{"compound": "Al4 O7 Sr1", "space_group": "C2/c, monoclinic", "method": "r²SCAN", "minimum optical phonon frequency ω_min at the Γ point (imaginary modes negative) [cm^-1]": 100.0, "mean clamped-ion dielectric constant": 2.658, "long-wavelength refractive index n_∞ averaged over polarisation directions": 1.630, "expt.": "refractive index 1.614 (at 589 nm, least principal value)"}
{"compound": "ordered Cd0.6Hg0.4Te", "space_group": "R3m, rhombohedral", "method": "r2SCAN+rVV10", "calculated energy gap [eV]": 0.3}
{"compound": "Al1 Ga1 Mg3 O6", "space_group": "R3m, rhombohedral", "method": "OFR2", "calculated min. direct gap [eV]": 3.192}
{"compound": "Ag2 Hg1 Se2 Si1 Te2", "space_group": "Fmm2, orthorhombic", "method": "r²SCAN", "mass per unit volume [g/cm³]": 6.179, "nearest-neighbor distance averaged over all atoms [Å]": 2.501, "lattice parameter a [Å]": 8.635, "cell length b [Å]": 8.778, "c-axis lattice parameter [Å]": 12.16, "mean distance between the silicon site and the 4 closest atoms [Å]": 2.414}
{"compound": "ordered Hg0.75Zn0.25S0.5Te0.5", "space_group": "Pmm2, orthorhombic", "system": "+2.4% isotropic strain within the (001) plane", "method": "PET-OMat-S+D3(BJ) (machine-learned potential)", "mean atomic volume [Å^3/atom]": 29}
{"compound": "Li2 Mg1 Se4 Sn1", "space_group": "P2/m, monoclinic", "method": "HISS", "calculated min. direct gap [eV]": 1.333, "expt.": "Li2 Mg1 Se4 Sn1 (orthorhombic diamond-like, Pmn21): band gap 2.62 eV (powder, 300 K, UV-vis-NIR diffuse reflectance)"}
{"compound": "Al1 Au1 Ni2", "space_group": "P4/mmm, tetragonal", "system": "at the lattice parameters of Ni2AuGa", "method": "PBEsol", "minimum optical phonon frequency ω_min at the Γ point (imaginary modes negative) [cm^-1]": 118.2}
{"compound": "HfNbPd", "space_group": "P4/nmm", "method": "r²SCAN", "mean atomic volume [Å^3/atom]": 18}